Computed values

At the GW (G₀W₀@PBE) level, GaN [Fmm2] shows a theoretical band gap Eg of 1.67 eV. When GaN (hexagonal) is measured, the band gap is 3.4 eV (298 K, direct, approximate).

At the LDA level, InFeO₃ [R3c] (magnetic moments reversed on every other (0001) plane) shows a ρ of 6.778 g/cm³ and an average nearest-neighbor distance of 1.952 Å.

According to PBE+D3(BJ), Ge3N4 [P31c] (remark: doubtful: it includes the strain energy of another functional's geometry) has an E_f of -0.09 eV/atom. As measured, Ge3N4 (phase not stated) has a formation enthalpy of -65.3 kJ/mol (298 K).

At the AM05 level, SnSi₉ [I-4] (remark: doubtful: it includes the strain energy of another functional's geometry) shows an E_f of 0.04 eV/atom.

According to GGA-PBE, ZrW₂Mo [P2/m] (under 20 GPa pressure) has a DOS within ~0.2 eV of EF of 0.674 states/eV per atom and a Fermi velocity averaged over the Fermi surface of 5.624 10⁵ m/s.

At the HSEsol level, a 2D sheet of WMoSe₄ (+0.75% in-plane uniaxial strain perpendicular to the shortest lattice vector) shows an ionization potential (IP) of 5.72 eV.

According to PET-OMat-S (machine-learned potential), Zn₄HfGeSi₂N₈ [P1] has an E_f of -0.69 eV/atom.

According to MACE-MPA-0 (machine-learned potential), Hf2TiMoSi2 [P21/m] (+2.4% biaxial strain in the (010) plane) has a volume of 17.1 Å3/atom.

At the r²SCAN level, Cd6S3Se2Te [P4/mmm] (at 8 GPa) (remark: doubtful) shows a DOS within ~0.4 eV of EF of 0.079 states/eV per atom.

According to PET-OMat-S (machine-learned potential), MnNi₂ [P-3m1] has a G_Hill of 90.61 GPa, a Hill-averaged Young's modulus of 232.4 GPa, an elastic stiffness constant C11 of 334.9 GPa, an elastic stiffness constant C12 of 137.9 GPa, an elastic stiffness constant C13 of 78.14 GPa and an elastic stiffness constant C33 of 348.9 GPa.

According to WC, Cu (remark: doubtful) has a bulk modulus K of 181 GPa. Measurements on Cu (Fm-3m) find a bulk modulus of 140 GPa (293 K, soft).

At the LDA level, CaCo2Ge2 [I4/mmm] (on the lattice of YCo2Ge2) shows a DOS within ~0.2 eV of EF of 0.465 states/eV per atom.

At the AM05 level, Pb₂TiSnO₆ [P4/mmm] shows a theoretical band gap Eg of 1.85 eV.

At the PET-MAD-S 1.6+D3(BJ) (machine-learned potential) level, WMo₃Se₈ [P-6m2] shows a volume of 20.8 Å3/atom.

According to HSE, Cs3As [Fm-3m] (at 2 GPa) has a theoretical band gap Eg of 1.09 eV.

At the GGA-PBE level, ScGaAlN₃ [P3m1] shows a theoretical band gap Eg of 2.54 eV.

At the SevenNet-0 (machine-learned potential) level, TaNb₅Sb₆ [Cm] (remark: doubtful: it relaxed to a cell whose proportions differ from the given one's by over 8%) shows a volume of 21.7 Å3/atom.

According to MACE-MPA-0+D3(BJ) (machine-learned potential), PtS2 [P-3m1] (+2% biaxial strain in the (0001) plane) (remark: without LO-TO splitting) has a highest-frequency Γ mode without LO–TO splitting of 315 1/cm. Experimentally, PtS2 (P-3m1) has a highest zone-centre phonon of 343 cm⁻¹ (film, Raman).

At the LDA level, KLuS₂ [R-3m] (under 2 GPa pressure) shows an electron effective mass of 0.44 m₀.

At the GGA-PBE level, MgCu₂TiO₄ [P-6m2] shows an E_f of -1.65 eV/atom.

According to PBE+D3, Cu₂InAlO₄ [P-3m1] has an E_f of -1.54 eV/atom.

At the GGA-PBEsol level, α-cristobalite GeO2 [P41212] (+1.6% biaxial strain in the (110) plane) shows an a of 4.997 Å, a unit cell dimension c of 7.300 Å, a ρ of 3.814 g/cm³, an average nearest-neighbor distance of 1.753 Å, a shortest O–neighbor distance in the first coordination shell of 1.753 Å and a longest O–neighbour distance in the first coordination sphere of 1.757 Å. Measurements on unstrained GeO2 (α) find a density of 6.239 g/cm³. Measurements on unstrained GeO2 (α-cristobalite type, P41212) find a = 4.99, c = 7.06 Å.

According to PET-OMat-S (machine-learned potential), a 2D sheet of BiSbI₆ (uniaxial strain of -1% parallel to the shortest primitive vector) has an elastic strain energy of 0.199 meV atom⁻¹ and a 2D uniaxial stress σ (positive in tension) of -0.101 N/m.

At the PBE+D3(BJ) level, Zn2SeS [P-4m2] (+2% biaxial strain in the (001) plane, other dimensions held) shows an elastic strain energy of 6.681 meV atom⁻¹ and a mean in-plane stress σ∥ (positive = tensile) of 2.806 GPa.